Ca5Cu2In (I4/mcm) was studied in r²SCAN, where its atomic volume equals 28.7 Å³/atom.
Within r²SCAN, Na2CeTeO6 (R-3) is found to have an atomic volume of 13.2 Å³/atom.
Within r²SCAN, Ni2Pt6Al (P4_2/mnm) is found to have an atomic volume of 14.1 Å³/atom.
Cu2AsSeS2 (Cmc2_1) was studied in r²SCAN, where its atomic volume equals 20.4 Å³/atom.
Within r²SCAN+rVV10, GdUTe6 (Amm2) is found to have an atomic volume of 30.5 Å³/atom.
Within r²SCAN, MgFeRh4Zn2 (P4/mmm) is found to have an atomic volume of 13.6 Å³/atom.
Within r²SCAN, Ca2IrPtZn (Imm2) is found to have an atomic volume of 20.5 Å³/atom.
Within r²SCAN+U, YCu3Pd4O12 (Im-3) is found to have an atomic volume of 10.5 Å³/atom.
Within r²SCAN, Ta2W3Mo4 (P-3m1) is found to have an atomic volume of 16.1 Å³/atom.
Na3CuH4 (Pmn2_1) was studied in r²SCAN, where its atomic volume equals 13.5 Å³/atom.
Within r²SCAN, Sr2RhAg3Sn4 (P-4m2) is found to have an atomic volume of 24.7 Å³/atom.
Within r²SCAN, Ni2TiGa (P6_3/mmc) is found to have an atomic volume of 13.0 Å³/atom. As measured, Ni2TiGa (Fm-3m) has a volume of 12.71 Å³/atom (diffraction).
Rb2NiMnS4 (Fddd) was studied in r²SCAN+rVV10, where its atomic volume equals 25.4 Å³/atom.
Mn2Ge2O7 (C2/m) was studied in r²SCAN+U, where its atomic volume equals 11.7 Å³/atom.
Within r²SCAN, Fe2NiSi (F-43m) is found to have an atomic volume of 11.1 Å³/atom.
Within r²SCAN+rVV10, Ba4TaAs4 (P42/nmc) is found to have an atomic volume of 34.2 Å³/atom.
Within r²SCAN, Ba2Sr2Sn15 (R-3m) is found to have an atomic volume of 31.2 Å³/atom.
Within r²SCAN, Ag2CuF5 (Pbam) is found to have an atomic volume of 12.2 Å³/atom.
GdRh3C (Pm-3m) was studied in r²SCAN, where its atomic volume equals 14.5 Å³/atom.
Y8Au3Te4Se (R-3m) was studied in r²SCAN+rVV10, where its atomic volume equals 27.2 Å³/atom.
Sr2Cu(AsO4)2 (C2/m) was studied in r²SCAN+U, where its atomic volume equals 15.4 Å³/atom.
Within r²SCAN, BaCoC (Pnma) is found to have an atomic volume of 19.4 Å³/atom.
K2Co3S4 (Fmmm) was studied in r²SCAN, where its atomic volume equals 20.5 Å³/atom.
BaMgPdGa (R3m) was studied in r²SCAN, where its atomic volume equals 26.7 Å³/atom.
Within r²SCAN, ZnTi2Se4 (Fd-3m) is found to have an atomic volume of 21.9 Å³/atom.
Within r²SCAN, Mg3V2Al18 (Fd-3m) is found to have an atomic volume of 16.5 Å³/atom.
Nd2(HPO3)3·H2O (P2_1/c) was studied in r²SCAN, where its atomic volume equals 11.9 Å³/atom. When Nd2(HPO3)3·H2O (P21/c) is measured, the volume is 11.80 Å³/atom (diffraction).
Tl2NiF4 (I4/mmm) was studied in r²SCAN+U, where its atomic volume equals 16.5 Å³/atom.
phosgenite-type lead carbonate bromide was studied in r²SCAN, where its atomic volume equals 20.0 Å³/atom. When Pb2(CO3)Br2 (P4/mbm) is measured, the volume is 19.67 Å³/atom (diffraction).
BaPdPb2Sn (I4mm) was studied in r²SCAN, where its atomic volume equals 29.1 Å³/atom.
CaLaPd2In4 (Amm2) was studied in r²SCAN, where its atomic volume equals 23.3 Å³/atom.
Zr2FeAu (P4/mmm) was studied in r²SCAN, where its atomic volume equals 18.4 Å³/atom.